crystal; space group; case; theory; remark; result; experiment
Mg₂AgGaSe₄; I4̄2m; -; TASK; -; 50th-percentile optical transition energy 7.558 eV; -
KH₂CoPO₅; Pmn2₁; Ge(P) center, 1/4 substitution; PBEsol; -; calculated E_gap (HOMO-LUMO) 0.000 eV; -
CoNi₂Zn (101̄0); R3̄m; d_slab = 4.3 Å; PBEsol; -; specific surface energy 2.17 J m-2; -
InAl₄As₃Sb₂; Imm2; -; HSE12s; -; calculated E_gap 1.57 eV; -
LaIn₂S₄; Cmmm; -; HSE06; doubtful: it includes the strain energy of another functional's geometry; enthalpy of formation -1.04 eV/atom; -
TaNbW4; P-1; -; PET-OMAD-S (machine-learned potential); -; K_0 247 GPa; -
CaYNi2As2; P-3m1; neutral Ca vacancy, 24-atom cell; LDA; -; DOS within ~0.4 eV of E_F 0.715 states/eV per atom; -
In2Ga3As3Sb2; Imm2; (100) surface, 8.5 Å film; HSE06; -; calculated minimum direct band gap 1.384 eV; -
CdSnO₃ (cadmium metastannate); P2₁/m; -; SCAN; doubtful: it includes the strain energy of another functional's geometry; enthalpy of formation -1.58 eV/atom; -
In2TeSe; R-3m; -; GAM; without LO-TO splitting; highest Γ-point phonon frequency 102 cm⁻¹; -
NbIr₂Cu; -; (100)-oriented film, thickness ≈ 8 Å, indexed as {110} in the underlying tetragonal cell, Zn substituted for the outermost Cu; PBEsol; -; WF 4.77 eV; -
Sr₃Cu₂Ge₃; Cmcm; -; r²SCAN+D3(BJ); -; DOS within ~0.4 eV of E_F 0.483 states/eV per atom; -
Mn2Pd4InSn; R-3m; -; PBEsol; -; "DOS within ~0.4 eV of E_F 0.480 states/eV per atom; spin polarization near E_F -22.33 %; highest spin moment of any atom 3.958 μB"; -
KLiS; P6₃/mmc; Br(S) center, 1/8 substitution; DD-PBE0; -; "calculated largest spacing between adjacent energy levels near the Fermi level 3.377 eV; calculated E_gap (HOMO-LUMO) 0.000 eV"; -
Co₈Fe₄SiGe₃; Pm3̄m; -; PET-OMat-S (machine-learned potential); -; average volume per atom 11.7 Å³/atom; -
YbRu₂Ge₂ (100); I4/mmm; d_slab = 10.5 Å; r²SCAN; -; WF 4.32 eV; -
HfFe4Al; F-43m; -; PBEsol; -; "DOS within ~0.4 eV of E_F 0.802 states/eV per atom; spin polarization near E_F 0.53 %; highest spin moment of any atom 1.608 μB"; -
Rh₅Te₈; P3̄m1; -; revTPSS; -; DOS within ~0.4 eV of E_F 0.556 states/eV per atom; -
HfPdSn; P6₃mc; Mo(Hf) center, 1/12 substitution; r²SCAN+SOC; doubtful: it includes the strain energy of another functional's geometry; ΔE_sub 2.84 eV; -
β1-Cu3Al; Fm-3m; Pt substituting for Al, 1 in 8; r²SCAN; doubtful; ΔE_sub 0.37 eV; -
Fe4CoIr7; Cmmm; -; PET-OMat-S (machine-learned potential); not the ground state; "polycrystalline transverse sound velocity 2.747 km s⁻¹; θ_D from elastic constants 379.8 K"; -
Sc6WO12; R-3; Na substituting for Sc, 8.33% Na; r²SCAN; -; "calculated largest spacing between adjacent energy levels near the Fermi level 2.459 eV; calculated E_gap (HOMO-LUMO) 0.695 eV"; -
CaV₂O₆ (calcium metavanadate); C2/m; Se(V) center, 1/6 substitution; PBEsol+U; -; "total spin magnetic moment of the cell 1 μB; highest spin moment of any atom 0.180 μB"; -
RuRh₃ (111); Pm3̄m; d_slab = 8.7 Å; r²SCAN; -; "average distance from each atom to its closest neighbor 2.619 Å; slab thickness between the outermost nuclei 6.466 Å; minimum atomic pair distance r_min 2.587 Å"; -
Ba₂Ca₂As₂O; I4/mmm; S(As) center, 1/10 substitution; MACE-MPA-0 (machine-learned potential); -; ΔE_sub -0.92 eV; -
ScPtAgIn; F-43m; -; PET-MAD-S 1.6 (machine-learned potential); -; average volume per atom 18.1 Å³/atom; -
chalcopyrite zinc silicon nitride; -; Mg(Zn) center, 1/10 substitution; HSE06; -; "calculated largest spacing between adjacent energy levels near the Fermi level 4.589 eV; calculated E_gap (HOMO-LUMO) 4.589 eV"; -
SnGe₇; C2/m; neutral V(Ge) center (site 5 of 5), 32 atoms per supercell; PBEsol; doubtful: a label or description may not fit the structure that was computed; DOS within ~0.4 eV of E_F 0.196 states/eV per atom; -
rocksalt cadmium(II) oxide; -; neutral Liᵢ center, 32 atoms per supercell; rSCAN; -; DOS within ~0.4 eV of E_F 0.035 states/eV per atom; -
Ti₂PdZn; F4̄3m; -; r²SCAN+D3(BJ); -; "DOS within ~0.4 eV of E_F 0.741 states/eV per atom; spin polarization near E_F 56.77 %; highest spin moment of any atom 1.244 μB"; -
FeIr₂ (112̄0); P3̄m1; d_slab = 4.0 Å; PBEsol; -; WF 4.86 eV; -
monoclinic zirconium dioxide; -; -; HLE16; -; "calculated largest spacing between adjacent energy levels near the Fermi level 3.914 eV; calculated E_gap (HOMO-LUMO) 3.914 eV"; band gap = 5.5 eV